First-principles data

When the Co-Pd-Ni compound CoPdNi2 (space group C2/m, No. 12) (+2% uniaxial strain along [100]) is calculated with GGA-PBE, the lattice parameter along the a axis is 8.648 Å, the b is 2.596 Å, the lattice constant c is 4.450 Å, the density is 9.580 g/cm^3, the mean nearest-neighbor separation is 2.520 Å and the smallest first-neighbour distance of cobalt is 2.529 Å.
We ran PBE+D3(BJ) on Mg2ZrGeO6 (space group Pmm2, No. 25) and found that its formation enthalpy is -2.4 eV per atom.
We ran HSE on the bismuth iron aluminum oxide Bi2FeAlO6 (space group P4/mmm, No. 123) (at 8 GPa) (remark: doubtful) and found that its net spin moment is 0.1 μB/atom.
When TiSiC2 (space group P3m1, No. 156) is calculated with r²SCAN, the calculated Eg^dir is 1.296 eV.
When TaGe2 (space group I4/mmm) (+3% uniaxial strain along [100], other dimensions held) is calculated with rev-vdW-DF2, the average DOS within approximately ±0.2 eV of the Fermi level is 0.300 states/eV per atom, the average electron speed at the Fermi level is 7.575 10⁵ m/s, the energy difference ΔE with respect to the unstrained lattice is 10.57 meV atom⁻¹ and the uniaxial tensile stress (negative in compression) is 6.401 GPa.
When ordered Mg0.25Hg0.75S (space group Pm, No. 6) is calculated with GGA-PBEsol, the formation enthalpy is -0.5 eV per atom.
When the nickel antimonide NiSb (space group Cmcm, No. 63) is calculated with PW91, the volume per atom is 18 Å^3/atom. In the lab, NiSb (P63/mmc) shows a volume of 17.22 Å³/atom (diffraction).
We ran r²SCAN+rVV10 on the barium strontium tantalum oxide Ba3SrTa2O9 (space group P-3m1, No. 164) (+2% biaxial strain in the (11-20) plane) and found that its orientationally averaged effective hole mass (harmonic average) is 1.721 m_e.
When the Ta-Pt-Al compound Ta4PtAl11 (space group C222, No. 21) is calculated with LAK, the average DOS within approximately ±0.4 eV of the Fermi level is 0.312 states/eV per atom.
When FeSbO4 (space group Cmmm, No. 65) (+2.4% uniaxial strain along [010], other dimensions held) is calculated with r²SCAN, the mean nearest-neighbor separation is 1.989 Å, the smallest first-neighbour distance of antimony is 1.968 Å and the longest center-to-vertex distance in the Sb coordination polyhedron is 2.020 Å.
When MnGa4 (space group Im-3m) (-1.2% biaxial strain in the (001) plane) is calculated with GGA-PBE, the net spin moment is 0.0 μB/atom.
When the potassium cadmium antimonide KCdSb (space group P4/nmm, No. 129) (-0.75% uniaxial strain along [110]) is calculated with SevenNet-0+D3(BJ) (machine-learned potential), the volume per atom is 31 Å^3/atom.